Simulation summary

Ni3Ge2P (Cmcm) / r2SCAN / occupied Ni d-band center -2.63 eV
L10 PdCr / r2SCAN / formation energy from the elements -0.15 eV atom⁻¹
NiAs-type MgO / r2SCAN+U / mean atomic volume 9.4 Å3/atom; vs measured: MgO (Fm-3m): volume 9.35 Å³/atom (300 K, diffraction)
Ba2BiScO6 (Fm-3m) / HSE06 / calculated Eg^dir 3.49 eV
NiKCs2F6 (I4/mmm), element: Ni / r2SCAN+U (U by linear response) / band-gap energy from the r²SCAN meta-GGA corrected only by its own linear-response Hubbard U 1.18 eV
Mg2ScRuO6 (P1) / r2SCAN / E_compound − E_competing phases 17 meV per atom / cohesive energy (E_coh) 5.61 eV atom⁻¹
PbYCl5 (C2/c) / r2SCAN+rVV10 / D_calc 4.72 g/cm³ / E_compound − E_competing phases 18 meV per atom / cohesive energy (E_coh) 4.15 eV atom⁻¹
La5NaS8 (I-4) / r2SCAN / formation energy from the elements -2.41 eV atom⁻¹
HgIBr (Pca21) / HSE06 / calculated Eg^dir 3.05 eV; vs measured: HgIBr (alloy, Cmc21): band gap 2.7 eV (approximate absorption edge from UV-vis diffuse reflectance)
RhTaSb (Pnma) / r2SCAN / formation energy from the elements -0.22 eV atom⁻¹
Hf2Ca2Si2C (I4/mmm) / r2SCAN / formation energy from the elements -0.69 eV atom⁻¹
Ga3Ir4Ru2V3 (Imm2) / r2SCAN / maximum on-site magnetic moment 1.63 μB / net magnetization 0.00 T / unsigned degree of spin polarisation at EF 0.0 % / energy change from FM to the most stable non-FM ordering -13 meV per magnetic atom